formula; space group; case; functional; remark; result; experiment
ZnWO4; P2/c; -0.75% uniaxial strain along [100]; DFT-PBEsol; -; static dielectric constant 18.4; unstrained ZnWO4 (P2/c): static permittivity 15 (microwave permittivity)
strontium zirconium titanium oxide Sr2ZrTiO6; I4/m; biaxial ε_∥ = -1.5%, (110) plane; rigid-ion Morse (force field); -; volume 12.9 Å³/atom; -
Sn8SSe4Te3; Pm; -; hybrid DFT (HSE06); -; calculated smallest direct gap 1.108 eV; -
Co-Ag compound CoAg; P6_3/mmc; in the CoPd lattice; DFT (LDA); -; calculated band gap 0.00 eV; -
Ca4NSbBr2; I-4m2; under an applied pressure of 1 GPa; PET-OMAD-S (machine-learned potential); -; volume 25.1 Å³/atom; -
strontium calcium zirconium oxide SrCaZr2O6; P4/mmm; -; PBE+U; -; volume 14.4 Å³/atom; -
ordered MoSe1.5Te0.5; P3m1; -; DFT (LDA); without LO-TO splitting; highest zone-center phonon frequency 348 cm-1; -
LaZrNO2; Pmma; -; DFT-PBE; doubtful; hole mass (harmonic mean over directions) 0.637 m_e; -
L12 Ni3Pt; Pm-3m; -; WC; -; "density of states within about 0.2 eV of the Fermi level 1.619 states/eV per atom; mean Fermi velocity 2.571 10⁵ m/s; spin polarisation near the Fermi level -69.33 %; largest spin moment on one atom 0.775 μB"; -
orthorhombic ZnGeN2; Pna2_1; +3% (001) biaxial strain, out-of-plane dimension fixed; DFT-PBEsol; doubtful; mean in-plane stress, positive in tension 11.58 GPa; -
MnNiB2P2; Pm; biaxial ε_∥ = +2.4%, (010) plane; DFT-PBEsol; -; net magnetic moment 0.30 μB/atom; -
ordered Sc0.8Al0.2N; C2/m; -; PET-OMat-S (machine-learned potential); -; "shear modulus (Hill average) 143.9 GPa; Young's modulus (Hill average) 347.7 GPa; Poisson's ratio (Hill average) 0.208; longitudinal speed of sound in a polycrystal 9.654 km/s; transverse speed of sound in a polycrystal 5.860 km/s; elastic Debye temperature 867.5 K"; -
lead strontium ruthenium oxide PbSrRu2O6; Amm2; in the BaSrRu2O6 lattice; SCAN; -; calculated band gap 0.00 eV; -
TaMo3S5Se3; P3m1; -; rev-vdW-DF2; -; volume 19.2 Å³/atom; -
HfTaTi2Si4; Pmmm; at 6 GPa; DFT-PBEsol; -; "longest distance from Ta to its first shell of neighbours 2.827 Å; change in volume -3.830 %"; -
lithium tantalum niobium oxide Li2TaNbO6; R3; biaxial ε_∥ = -0.75%, (11-20) plane; vdW-DF-cx; -; calculated band gap 3.41 eV; -
bismuth iron aluminum oxide Bi2FeAlO6; R3; -; revTPSS; -; largest spin moment on one atom 3.991 μB; -
InPS2Te2; C2; -3% (001) biaxial strain, out-of-plane dimension fixed; HSE06@PBE; doubtful: the step to a band edge, which was taken from another method's bands, may not hold here; calculated smallest direct gap 0.899 eV; -
chromium titanium hafnium nitride CrTi3HfN5; I4mm; -; DFT (r2SCAN); -; calculated band gap 0.00 eV; -
Sr2TiMnO6; P4/mmm; +2.4% uniaxial strain along [110]; DFT-PBEsol; not the ground state; calculated band gap 0.00 eV; -
hafnium tin oxide HfSnO4; Cmmm; -; LAK; doubtful: it includes the strain energy of another functional's geometry; formation energy -2.98 eV/atom; -
Ag-Al compound AgAl; Pmmn; biaxial ε_∥ = +2.4%, (010) plane; RPBE; -; volume 17.6 Å³/atom; unstrained AgAl (R-3m): volume 17.18 Å³/atom (diffraction)
ordered Mg0.75Zn0.25S; Pm-3m; -2.25% (001) biaxial strain, out-of-plane dimension fixed; DFT-PBEsol; doubtful; lowest optical phonon at the zone centre (negative if imaginary) 26.79 cm⁻¹; -
WMoCuAl5; P4/mmm; -1.6% biaxial strain in the (001) plane; DFT-PBE; -; "lattice constant a 3.714 Å; lattice constant c 8.344 Å; density 6.899 g/cm³; mean distance to the nearest neighbour 2.626 Å; shortest distance from W to its first shell of neighbours 2.626 Å; longest distance from W to its first shell of neighbours 2.725 Å"; -
Ni2InSb; Pmn21; +3.6% shear strain between [001] and [010]; DFT-PBEsol; -; "energy relative to the unstrained cell 3.708 meV/atom; shear stress 1.992 GPa"; -
ordered Mg0.5Cd0.5S; R-3m; biaxial ε_∥ = -0.75%, (0001) plane; PBE0@PBE; -; calculated band gap 3.00 eV; -
TiMo3N4; P-3m1; -1% biaxial strain in the (0001) plane; DFT (LDA); -; strain normal to the (0001) plane 0.529 %; -
AsTaTe4; Cmmm; under an applied pressure of 2 GPa; MACE-MPA-0 (machine-learned potential); -; volume 29.2 Å³/atom; -
ThCr2Si2-type SrPd2Sb2; I4/mmm; biaxial ε_∥ = +1.5%, (001) plane; PET-MAD-S 1.6 (machine-learned potential); -; volume 24.1 Å³/atom; -
Li2FeZrF8; I-4; -; PBE+U; -; "lattice constant a 5.082 Å; lattice constant c 10.31 Å"; -
Nd-Ni-Ga compound Nd4NiGa12; Im-3m; -; DFT-PBE; -; lattice constant a 8.761 Å; -
NaLiTaNbO6; R3; -; DFT (r2SCAN); -; calculated smallest direct gap 3.602 eV; -